| Crystal | Space group | System | Method | Remark | Result | experiment |
|---|---|---|---|---|---|---|
| orthorhombic SnSiO4 | Cmmm, No. 65 | in the unit cell of TiSiO4 | GGA-PBE | - | mean NN distance 1.805 Å; average distance from the Sn site to its 6 nearest neighbors 2.004 Å | - |
| Cr3GeO8 | Pmmm | - | GGA-PBE | - | ρ 5.087 g cm⁻³; mean NN distance 1.907 Å; a 2.913 Å; lattice constant b 6.318 Å; c lattice constant 6.325 Å; average distance from the Ge site to its 6 nearest neighbors 1.913 Å | - |
| tetragonal CrO | P42/mmc, No. 131 | +0.8% isotropic strain within the (001) plane | GGA-PBEsol | - | highest spin magnetic moment among all atomic sites 3.040 μ_B; energy relative to the unstrained structure 0.297 meV per atom; average in-plane normal stress (+ tensile, − compressive) 0.800 GPa | - |
| tetragonal NaMn2InSe4 | I-42m, No. 121 | - | HSE | - | net spin moment 0.0 μB/atom | - |
| rhombohedral RuBiFe2O6 | R3, No. 146 | - | MACE-MPA-0 (machine-learned potential) | - | elastic stiffness c44 33.61 GPa; polycrystalline Poisson's ratio ν (Hill average) 0.354; polycrystalline P-wave velocity 4.768 km/s; shear sound speed (polycrystalline) 2.267 km/s; Θ_D (elastic) 328.4 K | - |
| tetragonal CaSe2 | I4/mmm, No. 139 | - | rVV10 | doubtful: the gap is so narrow that the bands may be crossed or inverted | calculated direct band gap 0.319 eV | - |
| NiAs-type MoN | P63/mmc, No. 194 | - | vdW-DF-cx | - | average volume per atom 10 Å³ per atom | MoN (P63mc): volume = 10.01 Å³/atom (diffraction) |
| cubic MgTe | F-43m, No. 216 | - | HSE | - | calculated direct band gap 3.099 eV | band gap = 3.6 eV |
| cubic Li6AsO5Cl | F-43m, No. 216 | +2.25% isotropic strain within the (001) plane | rSCAN | - | energy relative to the unstrained structure 3.554 meV per atom; average in-plane normal stress (+ tensile, − compressive) 2.200 GPa | - |
| orthorhombic NbW3Te8 | Pmm2, No. 25 | - | LDA | doubtful: it includes the strain energy of another functional's geometry | formation energy per atom -0.2 eV atom⁻¹ | - |
| monoclinic MgZrTa2O8 | P2, No. 3 | - | GGA-PBE | doubtful | average electron effective mass 1.32 m₀ | - |
| tetragonal perovskite SrSnO3 | - | [001] axis strained uniaxially by +2.25% | GGA-PBEsol | doubtful | hole effective mass (harmonic mean over directions) 1.603 m₀ | - |